DFT results

## ordered MgS0.25Te0.75 [R3m, no. 160]
DFT-PBEsol results
cell volume per atom: 30.4 Å³ per atom

## Mo16AgAu [C2/m], +1.6% uniaxial strain along [100]
DFT-PBEsol results
cell volume per atom: 15.6 Å³ per atom

## ordered Hf0.8Zr0.2S0.2Se1.8 [P3m1, no. 156]
r2SCAN+D3(BJ) results
cell volume per atom: 25.0 Å³ per atom

## C14H12CoN2O10 [P-1, no. 2], at a pressure of 2 GPa
r2SCAN+rVV10 results
cell volume per atom: 8.4 Å³ per atom
measured: C14H12CoN2O10 (P-1) at ambient pressure: volume = 9.77 Å³/atom (293 K, diffraction)

## intermetallic YRu2Cd3 [P6/mmm, no. 191], at a pressure of 15 GPa
r2SCAN+D3(BJ) results
cell volume per atom: 17.7 Å³ per atom

## intermetallic HfCrRuAl [F-43m, no. 216], (111) plane strained biaxially by +2.4%
SevenNet-0 (machine-learned potential) results
cell volume per atom: 15.4 Å³ per atom

## intermetallic UIn [P4/mmm, no. 123]
hybrid DFT (HSE06) results
remark: doubtful: it relaxed to a cell whose proportions differ from the given one's by over 8%
cell volume per atom: 24.4 Å³ per atom

## ordered Mg0.2Zn0.8S0.6Se0.4 [I-4m2, no. 119]
DFT-PBEsol results
cell volume per atom: 21.1 Å³ per atom

## Li3BiSe4 [I-42m]
r2SCAN+D3(BJ) results
cell volume per atom: 25.4 Å³ per atom

## CCl4 [C2/c, no. 15], at a pressure of 8 GPa
r2SCAN+D3(BJ)-ATM results
cell volume per atom: 17.9 Å³ per atom

## ordered CsMg0.5Cd0.5Sb0.75As0.25 [Fmm2, no. 42], at a pressure of 1.5 GPa
DFT-PBEsol results
cell volume per atom: 32.0 Å³ per atom

## TlPbBr3 (thallium lead bromide) [Pnma, no. 62]
DFT-PBEsol results
cell volume per atom: 32.0 Å³ per atom

## intermetallic V4CrMn3 [P4/mmm, no. 123]
DFT (r2SCAN) results
cell volume per atom: 11.8 Å³ per atom

## Ga5NPAs3 [Imm2, no. 44]
GFN1-xTB (tight binding) results
cell volume per atom: 21.0 Å³ per atom

## Sn7S2SeTe4 [R3m]
SevenNet-l3i5 (machine-learned potential) results
cell volume per atom: 30.0 Å³ per atom

## BiSbO4 [I41/amd, no. 141]
DFT (r2SCAN) results
cell volume per atom: 15.9 Å³ per atom
measured: BiSbO4 (C2/c): volume = 12.86 Å³/atom (293 K, diffraction)